CaZn2WO6 (calcium zinc tungsten oxide) (No. 146)
functional: r²SCAN+D3(BJ)
static dielectric constant: 19.6

NaAg4Br5 (I4/mmm), +1.6% biaxial strain in the (001) plane
functional: HSE06
strain perpendicular to the (001) plane: -1.536 %

intermetallic NiPt3 (No. 47)
functional: PBEsol+SOC
theoretical band gap E_g: 0.00 eV

ZrGe2 (zirconium germanide) (No. 70)
functional: PBEsol
near-Fermi-level density of states (DOS, window half-width ≈ 0.2 eV): 0.326 states/eV per atom

ordered Sc0.25Ga0.25Al0.5N (No. 6), pressure: 8 GPa
functional: HSE06+BSE
refractive index n at 589 nm with electron-hole interaction: 2.380

ordered Na0.5Li0.5AuF4 (No. 12), (001)-plane biaxial strain: +2.4%
functional: vdW-DF-cx
theoretical band gap E_g: 2.35 eV

BaZnGe (barium zinc germanide) (No. 187)
functional: PBEsol
ΔE_f: -0.51 eV atom⁻¹

In3BAsSb3 (R3m)
functional: SG4
ΔE_f: 0.25 eV atom⁻¹

BiRb2IO6 (No. 225)
functional: PBEsol
Hill shear modulus: 62.49 GPa
Hill-averaged Young's modulus: 157.9 GPa
elastic stiffness coefficient c11: 221.3 GPa
elastic stiffness coefficient c12: 56.38 GPa
elastic stiffness coefficient c44: 51.85 GPa
Poisson's ratio (Voigt–Reuss–Hill average): 0.264

CaCdF4 (I41/amd)
functional: PBEsol
elastic Debye temperature θ_D: 384.3 K

defect chalcopyrite Ga2MgSe4
functional: r2SCAN
hole effective mass m_h* harmonically averaged over directions: 0.942 mₑ
Hill shear modulus: 21.15 GPa
Hill-averaged Young's modulus: 53.51 GPa
elastic stiffness coefficient c11: 55.22 GPa
elastic stiffness coefficient c12: 23.80 GPa
elastic stiffness coefficient c13: 32.37 GPa

MgSe (magnesium selenide) (No. 160)
functional: r2SCAN
density ρ: 3.261 g cm⁻³
mean NN distance: 2.574 angstrom
lattice parameter a: 4.216 angstrom
c lattice constant: 30.75 angstrom
average Mg-site bond length (4 nearest neighbors): 2.575 angstrom
measured: MgSe (rock salt, Fm-3m): density = 4.21 g/cm³

HfPtSi (hafnium platinum silicide) (No. 216), pressure: 7.5 GPa
functional: r2SCAN
average volume per atom: 17.9 Å^3/atom
measured: HfPtSi (Pnma) at ambient pressure: volume = 15.91 Å³/atom (diffraction)

B2NP (Pmn21), +5.4% shear strain between [100] and [010]
functional: HSE06
theoretical band gap E_g: 0.68 eV

VZnAgS2O2 (No. 5)
functional: PBEsol
ΔE_f: -1.09 eV atom⁻¹

ordered Mg0.5Zn0.5O (No. 129)
functional: HSE06
theoretical band gap E_g: 3.83 eV
measured: Mg0.5Zn0.5O (alloy): band gap = 4.5 eV (film)

Al3GaS4Se2 (Cm), on the lattice of Al3InS4Se2
functional: SevenNet-0 (machine-learned potential)
frequency of the lowest Γ-point optical mode (negative values denote imaginary frequencies): 56.00 cm^-1

SrInAlSe4 (strontium indium aluminum selenide) (No. 125)
functional: r2SCAN
average high-frequency dielectric constant: 5.465
static refractive index n(0) averaged over directions: 2.338
birefringence (n_e − n_o): 0.283

TiRuTe (titanium ruthenium telluride) (No. 216)
functional: PBEsol
theoretical minimum direct band gap: 1.331 eV

Be2Zn2Te3S (Cm)
functional: HLE17
theoretical band gap E_g: 2.18 eV

intermetallic Ni2CuIn (No. 139)
functional: HSE06
average volume per atom: 13.1 Å^3/atom

PdPtGe (P4/nmm)
functional: PBEsol
frequency of the lowest Γ-point optical mode (negative values denote imaginary frequencies): 60.23 cm^-1

LaCO (No. 12)
functional: r2SCAN
theoretical minimum direct band gap: 3.393 eV

intermetallic ZrPdLi (No. 42)
functional: HISS
average volume per atom: 17.1 Å^3/atom